Calculated properties

## CaLi4MgSi2 (space group R3m, no. 160), neutral Mg-site vacancy, 32-atom cell, from the pure elements
SevenNet-0 (machine-learned potential) results
formation enthalpy: 0.33 eV

## PbSi6Sn (space group R3m, no. 160), neutral Sn-site vacancy, 32-atom cell
DFT (PBE) results
theoretical E_LUMO − E_HOMO: 0.000 eV

## GeSSe4Sn3Te3, nanosheet
DFT (LDA) results
theoretical bandgap: 0.00 eV

## S-phase Al2CuMg, Au on the Cu site, 12.5% Au
PW91 results
electronic density of states near the Fermi level (within about 0.4 eV): 0.265 states/eV per atom

## GeMgO4Sn2 (space group Pm, no. 6), nanosheet, 2 layers
r2SCAN+rVV10 results
directional harmonic mean hole mass ⟨1/mh*⟩⁻¹: 1.079 m_e

## cubic BaO3Sn (space group Pm-3m, no. 221)
DFT (PBEsol) results
ω_max(Γ) of the simulation cell: 743.2 cm-1

## (110)-oriented AlTi surface (space group Pmmm, no. 47), 9.5 Å film
DFT (PBE) results
vacuum work function: 4.28 eV

## ordered GeTe0.5Se0.5 (space group Pmc2_1, no. 26), nanosheet, 2 layers
PBE0@PBE results
remark: doubtful: the cells may differ in a second way, such as a distortion that only some of them made, so their differences needn't come from the stated change
theoretical Eg^dir: 1.546 eV

## cubic O3SrTi (space group Pm-3m, no. 221), Pb on the Sr site, 1 in 8
SevenNet-0 (machine-learned potential) results
substitutional energy: 4.25 eV

## Si2W, (110) surface slab, about 11 Å thick, with Mo for the outermost W
DFT (PBEsol) results
electronic density of states near the Fermi level (within about 0.2 eV): 0.432 states/eV per atom

## cubic Br3CdCs
DFT (PBEsol) results
a-axis length: 5.477 Å
D_calc: 4.901 g/cc
average nearest-neighbor distance: 2.966 Å
average distance between Cd and its 6 nearest neighbours: 2.739 Å
experiment: a = 5.33 Å (diffraction); Br3CdCs (hexagonal, P63/mmc): density 4.77 g/cm³

## (11-20)-oriented CuTa surface (space group R-3m, no. 166), 8.3 Å film
DFT (PBEsol) results
remark: doubtful
electronic density of states near the Fermi level (within about 0.2 eV): 0.864 states/eV per atom

## O6RuSr2Zr (space group I4/m, no. 87), F on the O site (6-fold site), 16.7% F
DFT (r2SCAN) results
a-axis length: 5.715 Å
c-axis length: 8.222 Å
mean distance between the dopant and its 2 nearest neighbours: 2.213 Å
ΔV/V (per-atom volumes): 2.954 %

## HfTiSi2 (space group Pmn21), neutral Ti vacancy, 32-atom cell, from the pure elements
DFT (PBEsol) results
formation enthalpy: 3.37 eV

## Al2Au2EuK (space group Cm, no. 8)
MACE-MPA-0 (machine-learned potential) results
softest optical mode frequency at q = 0 (negative if unstable): 48.75 cm-1

## AsIn3PSb (space group Imm2, no. 44)
DFT (PBE) results
remark: doubtful: it includes the strain energy of another functional's geometry
formation enthalpy: -0.16 eV atom⁻¹